DFT results

tetragonal Li4BN2Cl in P4/mmm
functional: PBEsol
calculated band gap: 2.44 eV

tetragonal ordered Cd0.5Hg0.5Se in P-4m2, pressure: 4 GPa
functional: LDA
change in volume: -5.786 %

orthorhombic CrNbSe4 in Cmmm
functional: PBEsol
net moment: 0.44 μB per atom

hexagonal Nb3Te4 in P63/m, uniaxially strained by -3% along [1-100]
functional: PBE
volume: 26.1 Å³ per atom
experiment: unstrained Nb3Te4 (P63/m): volume = 25.69 Å³/atom (diffraction)

β-SiC
functional: LDA
remark: without LO-TO splitting
top optical phonon: 799 cm⁻¹
experiment: highest zone-centre phonon = 797.5 cm⁻¹ (3C (zinc blende), 292 K, FTIR reflectance)

monoclinic ordered In0.5Ga1.5O3 in Cm, (100)-plane biaxial strain: +2.4%
functional: vdW-DF-C09
mean electron mass: 0.16 electron masses

monoclinic Bi3V3N8 in Pm, uniaxially strained by +1.2% along [100]
functional: PBE
hole mass (harmonic mean over directions): 0.757 m_e
energy relative to the unstrained cell: 0.268 meV/atom
uniaxial stress, positive in tension: 0.546 GPa

tetragonal WGeSi in I4mm
functional: PBE
volume: 14.5 Å³ per atom

rhombohedral Cr2AlNbTe6 in R3
functional: PBEsol
net moment: 0.42 μB per atom

cubic Co3Au in Pm-3m, uniaxially strained by +1.5% along [111]
functional: PBEsol
volume: 12.2 Å³ per atom

Ti4CoNi3Si4 in Pm
functional: MACE-MPA-0 (machine-learned potential)
energy of formation: -0.85 eV per atom

VMn2Tl in Fm-3m, on the lattice of VMn2Al
functional: MACE-MPA-0 (machine-learned potential)
longitudinal speed of sound in a polycrystal: 6.054 km/s
transverse speed of sound in a polycrystal: 2.869 km/s
elastic Debye temperature: 417.8 K

orthorhombic BiTaO4 in Cmmm
functional: MACE-MPA-0+D3(BJ) (machine-learned potential)
volume: 14.3 Å³ per atom
experiment: BiTaO4 (Pnna): volume = 13.72 Å³/atom (diffraction)

cubic OsNi2Si in Fm-3m
functional: PBE
lowest optical phonon at the zone centre (negative if imaginary): 161.2 cm⁻¹

Na2Al2SiGe in P4mm
functional: PBE
volume: 21.3 Å³ per atom

trigonal La3ScO6 in P3m1, fixed La3YO6 cell
functional: PBEsol
mean distance to the nearest neighbour: 2.309 Å
mean distance from the Sc site to its 4 nearest neighbours: 2.178 Å

orthorhombic ScPb2NbO6 in Amm2, -4.5% (100) biaxial strain, out-of-plane dimension fixed
functional: PBE
remark: doubtful
hole mass (harmonic mean over directions): 0.552 m_e

CoPSe3 in R-3
functional: LDA
remark: doubtful: it includes the strain energy of another functional's geometry
energy of formation: -0.20 eV per atom

monoclinic Co2PtNiSi4 in Pm
functional: r²SCAN
density: 8.036 g/cm³
mean distance to the nearest neighbour: 2.279 Å
lattice constant a: 5.146 Å
lattice constant b: 3.337 Å
lattice constant c: 5.824 Å
β of the conventional cell: 90.32 °

Na2NiV2F14 in C2/m
functional: PBE+U
largest spin moment on one atom: 1.840 μB

trigonal In3GaSe3S in P3m1
functional: MACE-MPA-0+D3(BJ) (machine-learned potential)
shear modulus (Hill average): 18.26 GPa
Young's modulus (Hill average): 46.44 GPa
elastic constant C11: 76.04 GPa
elastic constant C12: 28.08 GPa
elastic constant C13: 13.10 GPa
elastic constant C33: 53.32 GPa

ZrMoTe4 in P2/m
functional: r²SCAN
density of states within about 0.2 eV of the Fermi level: 0.644 states/eV per atom

tetragonal Sr2HfSnO6 in I4/m, (001)-plane biaxial strain: -1.5%
functional: PBEsol
energy relative to the unstrained cell: 6.041 meV/atom
mean in-plane stress, positive in tension: -4.657 GPa

ordered In0.5Ga0.5S, sheet, ΔL/L_0 = +3% along the in-plane direction orthogonal to a shortest lattice vector, other dimensions clamped
functional: MACE-MPA-0 (machine-learned potential)
energy relative to the unstrained cell: 5.363 meV/atom
uniaxial stress, positive in tension: 1.777 N/m

CdSc2S4 in I-4, on the lattice of CdAl2S4
functional: WC
hole mass (harmonic mean over directions): 2.042 m_e

rhombohedral CoAg in R-3m
functional: PBEsol
net moment: 0.90 μB per atom

Au5Sn in R32, -1.5% uniaxial strain along [1-100]
functional: SCAN
density of states within about 0.2 eV of the Fermi level: 0.273 states/eV per atom

tetragonal LaOCl in P4/nmm, (001)-plane biaxial strain: +3%
functional: CHGNet 0.3.0+D3(BJ) (machine-learned potential)
volume: 19.6 Å³ per atom
experiment: unstrained LaOCl (P4/nmm): volume = 19.46 Å³/atom (diffraction)

LuInGa2O6 in P-3m1
functional: HSE06@PBE
calculated band gap: 3.68 eV

PbSnI6, sheet, +2.4% biaxial strain in its plane
functional: LDA
calculated smallest direct gap: 1.022 eV

trigonal CdS in P3221
functional: GW (G0W0@LDA)
calculated band gap: 1.67 eV
experiment: CdS (phase not stated): band gap = 2.42 eV (direct, bulk)

orthorhombic Na2NiAs2 in Cmcm
functional: PET-OMat-S (machine-learned potential)
energy of formation: -0.35 eV per atom